K2ClI (R-3m), (11-20) surface, 9.1 Å film / DFT (LDA) / E_vac − E_VBM: 5.54 eV
InScO3 (C2/m, no. 12), (001) face, thickness t = 13.1 Å / AM05 / E_vac − E_VBM: 6.40 eV
Pb4SnSe5 (R-3m, no. 166), (11-20) face, thickness t = 6.6 Å / DFT (PBE) / E_vac − E_VBM: 4.04 eV
MgO, (10-10) film, roughly 12 angstroms thick / WC / E_vac − E_VBM: 5.11 eV
rock-salt SnSe, (110) face, thickness t = 8.4 Å / DFT (PBEsol) / E_vac − E_VBM: 4.53 eV [expt.: SnSe (orthorhombic (GeS-type, Pnma)): ionisation energy 4.92 eV ((100) face, XPS secondary cut-off)]
rock-salt NaBr (Fm-3m), (001) surface, 15.1 Å film / DFT (PBE) / E_vac − E_VBM: 6.40 eV
HfTa2O6 (P-3m1, no. 164), (10-10) face, thickness t = 6.3 Å / DFT (PBE) / E_vac − E_VBM: 4.77 eV
MnWO4 (P2/c), (001) surface, 5.0 Å film / DFT (PBEsol) / E_vac − E_VBM: 5.81 eV
CdSnS2 (R3m, no. 160), sheet, layer count 1 / PBE+D3(BJ) (remark: doubtful) / E_vac − E_VBM: 5.50 eV
Cu2TeS2Se2 (Fmm2, no. 42), sheet, 2L / PBE+D3(BJ) (remark: doubtful) / E_vac − E_VBM: 5.29 eV
beta-Si3N4 (P63/m), (0001) surface, 5.8 Å film / PW91 / E_vac − E_VBM: 6.23 eV
MnP2GeSe6 (C2, no. 5), sheet, 2L / rev-vdW-DF2 / E_vac − E_VBM: 5.16 eV
Sn3SeTe2 (P-3m1, no. 164), (10-10) face, thickness t = 11.3 Å / DFT (LDA) / E_vac − E_VBM: 4.54 eV
HgMg3S2Se2 (P3m1, no. 156), (11-20) face, thickness t = 10.4 Å / DFT (PBEsol) / E_vac − E_VBM: 5.90 eV
Sb2SSeTe, neutral V_Te (6-fold site) in a sheet, periodic cell with 20 atoms / revPBE (remark: doubtful) / E_vac − E_VBM: 4.92 eV
alpha-quartz GeO2 (P3221), (0001) surface, 9.6 Å film / DFT (PBE) / E_vac − E_VBM: 8.25 eV
In4NP3 (R3m), (11-20) surface, 6.1 Å film / DFT (PBE) / E_vac − E_VBM: 5.05 eV
LiZnP, (110) film, roughly 14 angstroms thick / HSE06@PBE / E_vac − E_VBM: 4.66 eV
BiSb3SeTe5 (Cm, no. 8), (010) face, thickness t = 4.3 Å / DFT (PBE) / E_vac − E_VBM: 5.00 eV
SnSSe (Cm, no. 8), sheet, 2L / PBE+D3 (remark: doubtful) / E_vac − E_VBM: 6.15 eV
KLaC2O6 (Pmn21, no. 31), (100) face, thickness t = 10.2 Å / DFT (PBEsol) / E_vac − E_VBM: 5.85 eV
diamond cubic Si, (110) face, H-capped slab of thickness 7.7 Å / DFT (PBE) / E_vac − E_VBM: 4.78 eV
Sr2NF (R-3m, no. 166), (11-20) face, thickness t = 7.6 Å / DFT (PBE) / E_vac − E_VBM: 2.41 eV
Li2SnN2 (P-3m1), (11-20) surface, 6.5 Å film / hybrid DFT (HSE06) / E_vac − E_VBM: 5.08 eV
LiSbO3 (R-3, no. 148), (11-20) face, thickness t = 5.2 Å / r2SCAN+D3(BJ) / E_vac − E_VBM: 7.31 eV
Pb3S2Se (Immm), (010) surface, 12.0 Å film / DFT (LDA) / E_vac − E_VBM: 4.65 eV
W3S4Se2 (Cm), sheet, 1 layer / PBE+D3(BJ) (remark: doubtful) / E_vac − E_VBM: 5.19 eV
In6Ga2Se3S5, sheet / r2SCAN+D4 (remark: doubtful) / E_vac − E_VBM: 6.53 eV
PbSiGe2 (P3m1, no. 156), (11-20) face, thickness t = 10.4 Å / DFT (LDA) / E_vac − E_VBM: 4.82 eV
Sn3SSe5 (R3), sheet, 1 layer / DFT (LDA) (remark: doubtful) / E_vac − E_VBM: 6.05 eV
ZnSiCS (R3m, no. 160), (11-20) face, thickness t = 9.9 Å / DFT (PBEsol) / E_vac − E_VBM: 5.02 eV
InGaAl2S6 (Cm, no. 8), (010) face, thickness t = 3.7 Å / DFT (PBEsol) / E_vac − E_VBM: 5.62 eV